Computed values

Zn4S2SeTe in P3m1; PBE (remark: without LO-TO splitting); highest Γ-point phonon frequency 315 cm⁻¹
K<sub>3</sub>BaSe<sub>2</sub>Br in P4/mmm; SCAN (remark: doubtful: it includes the strain energy of another functional's geometry); ΔH<sub>f</sub> -1.68 eV/atom
SnSi<sub>2</sub>O<sub>6</sub> in C2, at 8 GPa; AM05; calculated minimum direct band gap 3.252 eV
ZnTe in P6<sub>3</sub>mc; Stillinger-Weber (force field); V/N 28.4 Å^3/atom; vs expt.: ZnTe (F-43m): volume = 28.22 Å³/atom (diffraction)
CrFeNi<sub>2</sub> in Pmmm; SevenNet-l3i5 (machine-learned potential); ΔH<sub>f</sub> -0.08 eV/atom
Ta<sub>3</sub>PtSi<sub>4</sub> in Pm; PBEsol; ΔH<sub>f</sub> -0.39 eV/atom
CuZnO<sub>2</sub> in P3m1; MACE-MPA-0 (machine-learned potential); Voigt–Reuss–Hill shear modulus 23.15 GPa; Young's modulus (Voigt–Reuss–Hill average) 65.44 GPa; stiffness matrix element C11 164.2 GPa; stiffness matrix element C12 123.4 GPa; stiffness matrix element C13 96.84 GPa; stiffness matrix element C33 173.1 GPa
wurtzite LiCl; PBE (remark: without LO-TO splitting); highest Γ-point phonon frequency 365 cm⁻¹; vs expt.: LiCl (Fm-3m): highest zone-centre phonon = 201 cm⁻¹ (film, far-infrared transmission)
hexagonal diamond Si in P6<sub>3</sub>/mmc, +3.6% biaxial strain in the (0001) plane; HSE06 (remark: doubtful: the step to a band edge, which was taken from another method's bands, may not hold here); calculated VBM–CBM gap 0.91 eV; vs expt.: unstrained Si (4-layer polytype, P63/mmc): band gap = 1.2 eV (optical transmission)
Pb2SeTe in P3m1; SevenNet-0 (machine-learned potential); ΔH<sub>f</sub> -0.43 eV/atom
ordered InTe<sub>0.25</sub>Se<sub>0.375</sub>S<sub>0.375</sub> in P3m1; HSE06@PBE; calculated minimum direct band gap 0.674 eV
PbCd<sub>5</sub>S<sub>2</sub>Se<sub>4</sub> in Cm, -1.5% uniaxial strain along [010]; GLLB-SC; calculated minimum direct band gap 2.070 eV